[DFT-PBEsol] ScNaTe₂ (space group P4̄2₁m): volume = 27.8 A^3/atom
[r²SCAN+rVV10] Sn₄Se₃S₃ (space group P2/m): volume = 24.6 A^3/atom
[PBE0+SOC] HgPbS₂ (space group P4̄m2), at 1 gigapascals: volume = 29.7 A^3/atom
[OFR2] CoNi2Ga (space group P4/mmm), -3% uniaxial strain along [001]: volume = 11.0 A^3/atom
[DFT (LDA)] Cs2HgSnS4 (space group C2): volume = 29.9 A^3/atom
[r²SCAN-L] Al₄NAs₃ (space group Amm2), biaxially strained by +2% in the (010) plane: volume = 19.7 A^3/atom
[HSEsol+SOC] Ga₂AlInAs₃Sb (space group Cm), biaxially strained by -1% in the (100) plane: volume = 24.6 A^3/atom
[vdW-DF3-opt2] Zr₃MoSi₂ (space group Fmm2): volume = 17.7 A^3/atom
[AM05] ScHfCuZn (space group P4mm): volume = 17.1 A^3/atom
[DFT-PBEsol] Ca2Pd2CoNiP4 (space group C222): volume = 15.0 A^3/atom
[PBEsol+D3(BJ)] KNa₂BiO₄ (space group I4̄2m): volume = 16.0 A^3/atom
[r²SCAN+rVV10+SOC] GaSb₃Se₃Te₃ (space group Pm): volume = 28.8 A^3/atom
[DFT-PBEsol] RbKAu₂C₄ (space group I4/mmm): volume = 24.5 A^3/atom
[PBEsol+D3(BJ)] GaPSe₄ (space group P4̄2c) (remark: doubtful: it relaxed to a cell whose proportions differ from the given one's by over 8%): volume = 25.1 A^3/atom
[SCC-DFTB (tight binding)] BC8 Si, at 4.5 gigapascals: volume = 17.8 A^3/atom; vs experimental value: Si (Ia-3) at ambient pressure: volume = 18.26 Å³/atom (diffraction)
[DFT (LDA)] cubic SrNbO₃: volume = 13.0 A^3/atom; vs experimental value: SrNbO3 (Pnma): volume = 13.07 Å³/atom (diffraction)